Within DFT (r2SCAN), the (100) surface of Cs2NiH4 (I4/mmm) (15.2 Å film) is found to have a calculated smallest direct gap of 1.363 eV.
orthorhombic RbI3 (rubidium triiodide) (Pnma, No. 62) was studied in hybrid DFT (HSE06), where its calculated smallest direct gap equals 2.927 eV.
Within hybrid DFT (HSE06), the (010) face of triclinic InGaB2As4 (P1, No. 1) (3.7 Å film) is found to have a calculated smallest direct gap of 2.167 eV.
The (100) face of orthorhombic Cd2STe (Pmn2_1, No. 31) (6.5 Å film) was studied in HSEsol, where its calculated smallest direct gap equals 2.404 eV.
trigonal TlCdSbBr6 (P312, No. 149) was studied in hybrid DFT (HSE06), where its calculated smallest direct gap equals 3.429 eV.
NiTa2S6 (C2/m) was studied in HSE06+D3(BJ) (remark: doubtful), where its calculated smallest direct gap equals 0.789 eV.
Within SCAN+rVV10, the (010) surface of Rb2H2Te (C2/c) (8.9 Å film) is found to have a calculated smallest direct gap of 2.631 eV.
Within sX-LDA, monoclinic Rb2Te5 (C2/m, No. 12) is found to have a calculated smallest direct gap of 1.003 eV.
The (010) face of monoclinic GaAl2N3 (Cc, No. 9) (14.1 Å film) was studied in MS-B86bl, where its calculated smallest direct gap equals 2.767 eV. In experiments on GaAl2N3 (alloy, P63mc), the band gap is 4.87 eV (film, optical transmittance and reflectance).
Within DFT (r2SCAN), the (11-20) face of rhombohedral LaAgSeTe (R-3m, No. 166) (4.7 Å film) is found to have a calculated smallest direct gap of 1.966 eV.
Within DFT-PBEsol, a (10-10) film of LiLaAg2P2 (about 15 Å thick (on the ordered crystal's own axes)) (remark: doubtful: the gap is so narrow that the bands may be crossed or inverted) is found to have a calculated smallest direct gap of 0.170 eV.
Within hybrid DFT (HSE06), the (100) face of tetragonal CsNa2CuS2 (I4/mmm, No. 139) (7.4 Å film) (remark: doubtful: the cells may differ in a second way, such as a distortion that only some of them made, so their differences needn't come from the stated change) is found to have a calculated smallest direct gap of 2.425 eV.